Calculated properties

LaPbP (#187) by PBE => heat of formation -0.51 eV atom⁻¹
WTiO4 (#31), +3.6% shear strain between [010] and [001] by PBE (remark: doubtful: the average over energy may be far from the value at the Fermi level itself, and can even change the other way) => DOS near EF (about ±0.4 eV) 0.417 states/eV per atom
CaF2-type CoSi2 by LAK => volume 12.7 Å^3/atom [experiment: volume 12.87 Å³/atom (diffraction)]
Zr3HfO8 (Amm2) by r²SCAN => effective mass of electrons 0.87 m_e
Ta4VC5 (#139) by PET-OMAD-S (machine-learned potential) => heat of formation -0.63 eV atom⁻¹
GaBNSb (#156), +3.6% shear strain between [11-20] and [1-100] by PET-OMat-S (machine-learned potential) => E_strain 3.640 meV/atom, σ_shear 2.114 GPa
Y2In3BN6 (#8) by PBE => cell length a 12.30 Å, b lattice parameter 3.704 Å, unit cell dimension c 7.904 Å, theoretical density 5.732 g/cm3, average nearest-neighbor distance ⟨dNN⟩ 1.999 Å, lattice parameter β (conventional cell) 96.80 degrees
HS (P41212) by r²SCAN+D3(BJ) => C33 17.14 GPa, C44 8.58 GPa
Tl2MnGeTe4 (I-42m) by SevenNet-0 (machine-learned potential) => volume 32.5 Å^3/atom [experiment: volume 30.70 Å³/atom (175 K, diffraction)]
Mn2Sb3V3O14 (#166) by PBE+U => heat of formation -2.02 eV atom⁻¹
Pb2ZrTiO6 (#25), -0.5% biaxial strain in the (001) plane by HSE06 => calculated electronic band gap 3.45 eV
InS (P63/mmc) by r²SCAN+D3(BJ)-ATM => wavenumber of the lowest-lying optical phonon at the Brillouin zone centre (negative if imaginary) 19.87 1/cm
Ge2SiN4 (#9) by PBEsol => static εr 11.1
LaYNb2O8 (C2) by MACE-MPA-0 (machine-learned potential) => volume 13.6 Å^3/atom
cooperite (PtS) by MACE-MPA-0 (machine-learned potential) => volume 19.1 Å^3/atom [experiment: volume 18.36 Å³/atom (diffraction)]
wurtzite GaSb (P63mc), +3.6% biaxial strain in the (0001) plane by HSEsol (remark: doubtful: the step to a band edge, which was taken from another method's bands, may not hold here) => calculated electronic band gap 0.00 eV [experiment: GaSb (P63mc): band gap 0.84 eV (nanostructure, monochromated valence EELS onset)]